Calculated properties

Q: What does SevenNet-l3i5 (machine-learned potential) give for AgLaTiO4 [I4mm, tetragonal]?
A: The elastic constant C44 is 25.37 GPa, the Poisson's ratio (Hill average) is 0.375, the longitudinal speed of sound in a polycrystal is 5.334 km/s, the transverse speed of sound in a polycrystal is 2.388 km/s and the elastic Debye temperature is 337.8 K.

Task: estimate the EAM (force field) result for CoNi4Pd5 [P-6m2, hexagonal].
Answer: elastic constant C44 36.21 GPa, Poisson's ratio (Hill average) 0.363, longitudinal speed of sound in a polycrystal 4.610 km/s, transverse speed of sound in a polycrystal 2.139 km/s and elastic Debye temperature 303.1 K

Q: What does EAM (force field) give for PtNi6Al [P4/mmm]?
A: The elastic constant C44 is 83.97 GPa, the Poisson's ratio (Hill average) is 0.338, the longitudinal speed of sound in a polycrystal is 4.841 km/s, the transverse speed of sound in a polycrystal is 2.396 km/s and the elastic Debye temperature is 352.4 K.

Q: What does DFT-LDA give for B2 ruthenium monoaluminide (in the unit cell of RuSi)?
A: The elastic constant C44 is 169.6 GPa, the Poisson's ratio (Hill average) is 0.294, the longitudinal speed of sound in a polycrystal is 7.504 km/s, the transverse speed of sound in a polycrystal is 4.051 km/s and the elastic Debye temperature is 585.1 K.
Experimentally, unstrained RuAl (Pm-3m) has a Poisson's ratio of 0.28 (polycrystal, experimental column of Table 8).

Q: What does MACE-MPA-0 (machine-learned potential) give for germanium(II) sulfide [R3m, rhombohedral]?
A: The elastic constant C44 is 30.75 GPa, the Poisson's ratio (Hill average) is 0.306, the longitudinal speed of sound in a polycrystal is 4.191 km/s, the transverse speed of sound in a polycrystal is 2.215 km/s and the elastic Debye temperature is 267.1 K.

Task: estimate the SevenNet-l3i5 (machine-learned potential) result for MgCd2ZnO4 [P3m1, trigonal].
Answer: elastic constant C44 21.31 GPa

Task: estimate the EAM (force field) result for Fe3Co2Pd [P-3m1, trigonal].
Answer: elastic constant C44 54.13 GPa, Poisson's ratio (Hill average) 0.348, longitudinal speed of sound in a polycrystal 5.433 km/s, transverse speed of sound in a polycrystal 2.623 km/s and elastic Debye temperature 383.9 K

Q: What does r²SCAN give for Co3Ge2 [P-6m2, hexagonal] (remark: doubtful)?
A: The elastic constant C44 is 38.24 GPa, the Poisson's ratio (Hill average) is 0.344, the longitudinal speed of sound in a polycrystal is 5.213 km/s, the transverse speed of sound in a polycrystal is 2.541 km/s and the elastic Debye temperature is 363.5 K.

Q: What does MACE-MPA-0+D3(BJ) (machine-learned potential) give for cadmium monosulfide [P63mc, hexagonal] (in the unit cell of CdSe)?
A: The elastic constant C44 is 14.51 GPa, the Poisson's ratio (Hill average) is 0.255, the longitudinal speed of sound in a polycrystal is 3.470 km/s, the transverse speed of sound in a polycrystal is 1.990 km/s and the elastic Debye temperature is 214.3 K.
Experimentally, unstrained CdS (P63mc) has a longitudinal speed of sound of 4.5 km/s (300 K). Experimentally, unstrained CdS (hexagonal, P63mc) has a Poisson's ratio of 0.38 (polycrystal, 293 K). Experimentally, unstrained CdS (hexagonal, class 6mm, P63mc) has a C44 of 15 GPa and a transverse speed of sound of 1.8 km/s (piezoelectrically stiffened shear mode v4D). Experimentally, unstrained CdS (wurtzite, P63mc) has a Debye temperature of 219 K (0 K).

Q: What does PET-OMat-S (machine-learned potential) give for In5GaP6 [P31m, trigonal]?
A: The elastic constant C44 is 28.95 GPa.

Q: What does MACE-MPA-0 (machine-learned potential) give for LaYTi2O6 [P4/mmm, tetragonal]?
A: The elastic constant C44 is 57.20 GPa, the Poisson's ratio (Hill average) is 0.336, the longitudinal speed of sound in a polycrystal is 7.383 km/s, the transverse speed of sound in a polycrystal is 3.671 km/s and the elastic Debye temperature is 534.1 K.

Task: estimate the MACE-MPA-0 (machine-learned potential) result for yttrium nickel manganite [P-6m2, hexagonal].
Answer: elastic constant C44 80.33 GPa

Task: estimate the MACE-MPA-0 (machine-learned potential) result for GeTiO2Te [I4mm, tetragonal] (remark: doubtful: it relaxed to a cell whose proportions differ from the given one's by over 8%).
Answer: elastic constant C44 8.14 GPa

Q: What does MACE-MPA-0 (machine-learned potential) give for CdCuS2 [R3m, rhombohedral]?
A: The elastic constant C44 is 13.10 GPa, the Poisson's ratio (Hill average) is 0.368, the longitudinal speed of sound in a polycrystal is 4.250 km/s, the transverse speed of sound in a polycrystal is 1.944 km/s and the elastic Debye temperature is 233.3 K.

Task: estimate the MACE-MPA-0 (machine-learned potential) result for MnCo3PbSn3 [R3].
Answer: elastic constant C44 32.28 GPa, Poisson's ratio (Hill average) 0.390, longitudinal speed of sound in a polycrystal 3.700 km/s, transverse speed of sound in a polycrystal 1.572 km/s and elastic Debye temperature 205.4 K

Q: What does PET-OMAD-S (machine-learned potential) give for Na4AuTl3 [P-4m2]?
A: The elastic constant C44 is 20.84 GPa.

Task: estimate the r²SCAN result for wurtzite HgS [P63mc] (started as wurtzite).
Answer: elastic constant C44 12.23 GPa, energy relative to the P63mc (form 1) structure 0.34 meV/atom, Poisson's ratio (Hill average) 0.384, longitudinal speed of sound in a polycrystal 3.241 km/s, transverse speed of sound in a polycrystal 1.407 km/s and elastic Debye temperature 159.3 K
Experiment gives HgS (cinnabar, P3121) a longitudinal speed of sound of 2.4 km/s and a transverse speed of sound of 1.27 km/s. Experiment gives HgS (phase not stated) a Debye temperature of 152 K (calorimetric, extrapolated to 0 K).

Task: estimate the PET-MAD-S 1.6 (machine-learned potential) result for InAlP2 [P3m1] (on the lattice of GaAlP2).
Answer: elastic constant C44 25.16 GPa

Q: What does PET-OMAD-S+D3(BJ) (machine-learned potential) give for In5GaTe2Se4 [P3m1, trigonal]?
A: The elastic constant C44 is 12.88 GPa and the Poisson's ratio (Hill average) is 0.284.

Task: estimate the MACE-MPA-0 (machine-learned potential) result for Mg3CdZn2Se6 [P3m1, trigonal].
Answer: elastic constant C44 15.43 GPa, Poisson's ratio (Hill average) 0.329, longitudinal speed of sound in a polycrystal 4.186 km/s, transverse speed of sound in a polycrystal 2.112 km/s and elastic Debye temperature 236.4 K

Task: estimate the GGA-PBE result for pyrite-type platinum diphosphide.
Answer: elastic constant C44 97.98 GPa, Poisson's ratio (Hill average) 0.219, longitudinal speed of sound in a polycrystal 6.151 km/s, transverse speed of sound in a polycrystal 3.690 km/s and elastic Debye temperature 483.1 K

Task: estimate the DFT-LDA result for BaAlS2F [P4/mmm, tetragonal].
Answer: elastic constant C44 69.44 GPa

Q: What does MACE-MPA-0+D3(BJ) (machine-learned potential) give for SnSiO4 [I41md, tetragonal]?
A: The elastic constant C44 is 107.9 GPa, the Poisson's ratio (Hill average) is 0.320, the longitudinal speed of sound in a polycrystal is 7.675 km/s, the transverse speed of sound in a polycrystal is 3.953 km/s and the elastic Debye temperature is 609.0 K.

Task: estimate the MACE-MPA-0 (machine-learned potential) result for In2CuSn3 [P63/mmc].
Answer: elastic constant C44 13.82 GPa, Poisson's ratio (Hill average) 0.381, longitudinal speed of sound in a polycrystal 2.898 km/s, transverse speed of sound in a polycrystal 1.270 km/s and elastic Debye temperature 143.6 K